Computed values

Formula & Space group & Case & experiment & Theory & Remark & Result \\
\hline
Cu3Au-type Pd$_{3}$Sn & - & Cr on the Sn site, 1 in 8 & - & PET-OMat-S+D3(BJ) (machine-learned potential) & - & substitution energy 2.34 eV \\
AsP$_{3}$ & P$\bar{1}$ & - & - & RPA@r2SCAN & - & formation energy 0.02 eV per atom \\
MgYHgTl & F-43m & - & - & DFT (PBEsol) & - & lattice constant a 7.196 Å; density 9.238 g/cm³; mean distance to the nearest neighbour 3.116 Å; shortest distance between two atoms 3.116 Å \\
RuPtNi2 & P4/mmm & - & - & PET-OMat-S (machine-learned potential) & - & lowest optical phonon at the zone centre (negative if imaginary) 94.19 cm⁻¹ \\
SrCaPd$_{2}$Ag$_{2}$ & Imm2 & - & - & PET-OMat-S (machine-learned potential) & - & shear modulus (Hill average) 25.04 GPa; Young's modulus (Hill average) 66.84 GPa; energy of mixing from CaPdAg and SrPdAg in the Imma structure 4.899 meV/atom; Poisson's ratio (Hill average) 0.335; longitudinal speed of sound in a polycrystal 3.760 km/s; transverse speed of sound in a polycrystal 1.875 km/s \\
Ta2WMoS8 & P3m1 & V substituting for Ta (site 1 of 2), 1 in 6 & - & HISS & - & largest spin moment on one atom 1.834 μB \\
Zr3Ir4 & R-3 & Pt substituting for Ir (14-fold site), 1 in 16 & - & DFT (r2SCAN) & - & lattice constant a 12.31 Å; lattice constant c 5.577 Å; mean distance from the doped site to its 14 nearest neighbours 2.997 Å; change in volume per atom 0.185 % \\
Ru2Si & C2/m & (001) surface, 5.4 Å film & - & DFT (PBEsol) & - & surface energy 2.86 J/m² \\
SrCu$_{2}$O$_{3}$ & Cmmm & - & a = 3.931, b = 11.563, c = 3.493 Å (powder, diffraction, on the paper's own axes) & DFT (r2SCAN) & - & lattice constant a 3.931 Å; lattice constant b 11.47 Å; lattice constant c 3.512 Å \\
NiBi3 & Pnma & - & formation enthalpy = -8.001 kJ/mol (298.15 K, solution calorimetry in liquid Bi) & hybrid DFT (HSE06) & doubtful: it includes the strain energy of another functional's geometry & formation energy -0.03 eV per atom \\
FrVTe$_{2}$ & C2/c & Cs on the Fr site, 25% Cs & - & DFT (PBEsol) & doubtful: the moment doesn't fit the electron count, so bands are partly filled on this k-mesh & density of states within about 0.4 eV of the Fermi level 0.715 states/eV per atom; spin polarisation near the Fermi level 0.03 %; net spin moment of the cell 2.104 μB; largest spin moment on one atom 0.780 μB \\
YZr5Zn6 & Immm & (001) surface, 21.2 Å film & - & HISS & - & calculated band gap 0.00 eV \\
CdSn$_{7}$O$_{8}$ & P4mm & - & - & r2SCAN+D3(BJ) & - & density of states within about 0.4 eV of the Fermi level 0.127 states/eV per atom \\
Sc$_{3}$CoAl$_{5}$ & Amm2 & Ir on the Co site, 1 in 4 & - & DFT (PBEsol) & - & density of states within about 0.4 eV of the Fermi level 0.534 states/eV per atom \\
SiSn & I$\bar{4}$m2 & - & - & DFT (PBEsol) & - & density of states within about 0.4 eV of the Fermi level 0.118 states/eV per atom \\
Ru2B3 & P63/mmc & Ga substituting for Ru, 3.57% Ga & - & DFT (r2SCAN) & - & density of states within about 0.4 eV of the Fermi level 0.219 states/eV per atom \\